Simulation summary

When C2N2TaTi3 (R-3m, #166) (+0.75% equibiaxial strain in (10-10)) is calculated with r2SCAN, the computed band gap E_g is 0.00 eV.
We ran r2SCAN on LuFeSi (Pnma) and found that its computed band gap E_g is 0.00 eV.
When AsHf6Sb2 (P-62m, #189) is calculated with HSE06, the computed band gap E_g is 0.00 eV.
When RTP (O5PRbTi) (at a pressure of 5 GPa) is calculated with HSE06, the computed band gap E_g is 4.92 eV. Experiment gives O5PRbTi (Pna21) at ambient pressure an optical gap of 3.22 eV (along c, polarized transmission).
We ran PBEsol on Ag3TlZrS4 (P-43m) (-1% biaxial strain in the (001) plane) and found that its computed band gap E_g is 1.86 eV.
We ran PBEsol on Ru2IrO6 (P-3m1) (+1.6% biaxial strain in the (0001) plane, other dimensions held) and found that its computed band gap E_g is 0.00 eV.
When Co6HfTaTiSi6 (Fmm2) (at 15 GPa) is calculated with MS0, the computed band gap E_g is 0.00 eV.
We ran r2SCAN on Co7Ni2 (Immm, #71) ((100) plane strained biaxially by +2%, remaining dimensions unchanged) and found that its computed band gap E_g is 0.00 eV.
We ran HSE06+D3(BJ) on α-Bi2O5Se (Aem2, #39) and found that its computed band gap E_g is 4.09 eV.
We ran HSE06 on Ag4Al3GaTe8 (Cm) (-4.5% uniaxial strain along [001]) (remark: doubtful) and found that its computed band gap E_g is 0.31 eV.
We ran HSE06 on Si3GeC6 (Cm) (-2.4% uniaxial strain along [100]) and found that its computed band gap E_g is 1.25 eV.
When Ag2GeMgSe4 (Aem2, #39) is calculated with HSE06, the computed band gap E_g is 0.00 eV.
We ran rev-vdW-DF2 on Hf2NbSe3Te3 (P3m1, #156) (-2% equibiaxial strain in (0001)) and found that its computed band gap E_g is 0.00 eV.
When AsFePd (P4/nmm, #129) is calculated with HSE12s, the computed band gap E_g is 0.00 eV.
When MnTe (P4/nmm) (on the lattice of CoTe) is calculated with rev-vdW-DF2, the computed band gap E_g is 0.00 eV. In the lab, MnTe (P63/mmc) shows a band gap of 1.3 eV (roughly, an indirect gap, at liquid-helium temperature, on a bulk sample).
When Sn2SiSe3S (Cm) (Cm order with 33% unlike pairs) is calculated with Hartree-Fock, the computed band gap E_g is 5.61 eV.
We ran WC on AlB2-type B2Zr and found that its computed band gap E_g is 0.00 eV.
When vacancy-ordered double perovskite Br6Rb2Se (under uniaxial strain of +1.2% in the [111] direction) is calculated with DD-r2SCANH, the computed band gap E_g is 3.41 eV.
When NiSi (Pmmn, #59) (strained +3.6% in shear between [010] and [100]) is calculated with PBEsol, the computed band gap E_g is 0.00 eV. In the lab, unstrained NiSi (Pnma) shows a band gap of 0 eV (a metal, no gap).
We ran r2SCANh on O3RbU (Pm-3m, #221) and found that its computed band gap E_g is 2.61 eV.
When CaLaPb2Pd2 (P-3m1, #164) is calculated with HSE06, the computed band gap E_g is 0.00 eV.
When CuNb (P4/mmm, #123) is calculated with LAK, the computed band gap E_g is 0.00 eV.
When Ag3Cr (Pm-3m, #221) is calculated with HSE06, the computed band gap E_g is 0.00 eV.
We ran HSE06 on CdPb3Te4 (R-3m, #166) (-1.2% equibiaxial strain in (0001)) and found that its computed band gap E_g is 0.64 eV.